Calculations on the V-Cr-Co compound VCr5Co4 [P4/mmm, No. 123] with PET-OMat-S (machine-learned potential) yield a volume of 12 Å3/atom.
With DFT (r2SCAN), we obtain for simple cubic Sb a volume of 30 Å3/atom. Experiment gives it a volume of 31.55 Å³/atom (diffraction).
Calculations on B20 RuSi (biaxially strained by +3% in the (001) plane) with DFT (PBEsol) yield a volume of 13 Å3/atom.
Calculations on 3C-SiC [F-43m, No. 216] (biaxially strained by +1% in the (111) plane) with Tersoff (force field) yield a volume of 10 Å3/atom. As measured, unstrained SiC (F-43m) has a volume of 10.35 Å³/atom (diffraction).
With SevenNet-l3i5 (machine-learned potential), we obtain for GaAl3Sb4 [Cc] a volume of 30 Å3/atom.
With SCC-DFTB (tight binding), we obtain for Si [Pm-3m, No. 221] (at a pressure of 10 GPa) a volume of 16 Å3/atom. Experimentally, Si (Fd-3m) at ambient pressure has a volume of 20.02 Å³/atom (diffraction).
With DFT (PBEsol), we obtain for PdNiGe2 [Pmn21] a volume of 15 Å3/atom.
With DFT (PBEsol), we obtain for Ni3PtSiGe3 [Pm, No. 6] (biaxially strained by -1.6% in the (001) plane) a volume of 13 Å3/atom.